When LuGG garnet is calculated with hybrid DFT (HSE06), the calculated energy gap is 5.21 eV. Measurements on it find an optical gap of 5.53 eV (295 K, absorption onset). We ran r²SCAN+rVV10 on Hf2Sb3Te (P4/nmm) and found that its ρ is 9.68 g/cm3, its formation energy with respect to competing phases is 129 meV atom⁻¹, its atomization energy per atom is 4.54 eV per atom and its N(E_F) is 0.25 per eV per atom. When h-ditungsten trinitride is calculated with DFT (r2SCAN), the ρ is 11.80 g/cm3, the atomization energy per atom is 6.25 eV per atom and the N(E_F) is 0.371 per eV per atom. We ran r²SCAN+rVV10 on As1 O5 Sb1 (Pnma, no. 62) and found that its average volume per atom is 12.9 Å^3/atom. As measured, As1 O5 Sb1 (P212121) has a volume of 14.04 Å³/atom (diffraction). We ran DFT (r2SCAN) on Ga2 In2 O7 Zn1 (P6₃mc, no. 186) and found that its average volume per atom is 11.6 Å^3/atom. We ran r²SCAN+rVV10 on Pd5Pb4 (P-3m1) and found that its net spin moment is 0.00 Bohr magnetons per atom. We ran an optimally tuned hybrid (PBE-based) on Be2SiO4 (R-3) and found that its calculated E_g^dir − E_g (optimally tuned hybrid) is 0.06 eV, its optimally tuned short-range exact-exchange fraction is 37.6 % and its quadratic spread of the Wannier function used to tune the functional is 0.79 Å². When Au1 Cu4 U1 (F4̄3m, no. 216) is calculated with DFT (r2SCAN), the E_f is -0.14 eV per atom. We ran DFT-PBE on Pd deposited on Rh(100) at 410 K and 0.2 ML/s and found that its E_diff (terrace) is 0.725 eV and its step-edge descent barrier is 0.814 eV. When the (100) surface of Y3ThP4 (Pm-3m) is calculated with DFT (r2SCAN), the r2SCAN molecular adsorption energy of H₂ is -0.12 eV. When H3 N3 Th2 (Cm, no. 8) is calculated with r²SCAN+rVV10, the net spin moment is 0.00 Bohr magnetons per atom. When Ba2InSbO6 (Fm-3m) is calculated with DFT (r2SCAN), the average volume per atom is 14.2 Å^3/atom.